First-principles data

InGa4AlP4Sb2 (Cm) | r²SCAN | mean In–neighbor distance (4 nearest neighbors): 2.594 Å | mean Ga–neighbor distance (4 nearest neighbors): 2.469 Å
CoWP2 (P63/mmc), (11-20) surface, 8.2 Å film | N12 | work function φ: 4.60 eV
HgZn5Te6 (P-4m2), neutral Zn vacancy (site 2 of 3), 24-atom cell | HSE06 (remark: doubtful: the moment doesn't fit the electron count, so bands are partly filled on this k-mesh) | computed largest energy gap near the Fermi level: 1.203 eV | computed E_LUMO − E_HOMO: 0.000 eV | net spin magnetisation per cell: 1.248 μ_B | maximum spin magnetic moment on a single atom: 0.261 μ_B
LaCu2Ga3 (P6/mmm) | r²SCAN | unit-cell edge length a: 5.414 Å | unit-cell edge length c: 4.084 Å
Be2SnSiAs4 (I-4), Bi_As, doped with 5% bismuth | PBEsol | computed largest energy gap near the Fermi level: 0.433 eV | computed E_LUMO − E_HOMO: 0.433 eV
Mg3Zn4S2Se5 (R3m), neutral V_Zn (site 1 of 4), vs. pure elements, 42 atoms/cell | PET-OMat-S (machine-learned potential) | E_form: 3.13 eV
indium cobalt titanium sulfide (InCoTiS3) (P2_1/m) | PBEsol | N(E) within ~0.4 eV of EF: 0.531 states/eV per atom | spin polarization near the Fermi level: -10.52 % | maximum spin magnetic moment on a single atom: 0.638 μ_B
intermetallic Ba2Au5Ga(100) surface (I4mm), thickness t = 16.3 Å | HSE12 | work function φ: 3.74 eV
intermetallic SrCd2, thin film exposing the (110) face, thickness ≈ 11 Å, Mg substituted for the outermost Cd | r²SCAN | work function φ: 3.00 eV
Ge2Si (Pmm2), Al_Si (site 1 of 4), 1 out of 16 | r²SCAN | unit-cell edge length a: 3.958 Å | unit cell dimension b: 3.948 Å | unit-cell edge length c: 16.83 Å | average distance from the dopant site to its 4 nearest neighbors: 2.459 Å | volume change per atom: 0.470 %
iridium tungsten oxide (IrWO5) (Amm2), neutral W_Ir, 28 atoms/cell | r²SCAN | average outward displacement of the defect's nearest neighbors: -0.022 Å | maximum host-atom displacement: 0.098 Å
intermetallic SrRuIr2Ga4 (R-3m), Co_Ru, 1 out of 4 | r²SCAN | substitution energy: 0.36 eV
LaRu2GeP (I4mm), neutral Ge_Ru, vs. pure elements, 25 atoms/cell | r2SCAN+SOC | E_form: 3.00 eV
hafnium zirconium carbide (Hf4Zr3C7) (R-3m) | r2SCAN+SOC | N(E) within ~0.4 eV of EF: 0.130 states/eV per atom
SrSnTeO6 (P312), Nb_Sn, 1 out of 6 | r2SCAN+rVV10 | substitution energy: -2.46 eV
Ge2Si5C5Sn2 (R3m), neutral Ge_Sn (site 1 of 2), vs. pure elements, 42 atoms/cell | r²SCAN | E_form: -0.78 eV
intermetallic Ta2W5Mo (Pbam), neutral V_Ta, vs. pure elements, 32 atoms/cell | r²SCAN | E_form: 5.19 eV
GeSSe (Pmm2), sheet, 3 layers | r2SCAN+D3(BJ) (remark: doubtful: the smearing may have much effect on the result) | ionisation energy: 4.21 eV
intermetallic Hf2Zn (I4/mmm) | LDA | computed band gap: 0.00 eV
MgVO3 (Cmcm), (010) surface, 20.3 Å film | r²SCAN | maximum spin magnetic moment on a single atom: 0.801 μ_B
barium scandium iridium oxide (BaScIrO6) (P312), neutral Ir_i, 27 atoms/cell | r²SCAN | maximum host-atom displacement: 0.272 Å
Ti5MoCu2 (I4/mmm) | BEEF-vdW | N(E) within ~0.2 eV of EF: 1.356 states/eV per atom
copper chromium gallium oxide (Cu2CrGaO4) (C2/m) | SOGGA | maximum spin magnetic moment on a single atom: 2.727 μ_B
thallium hafnium selenide (Tl2HfSe3) (P2_1/m) | PBEsol | mean atomic volume: 27.1 Å³/atom; vs expt.: volume = 27.78 Å³/atom (296 K, diffraction)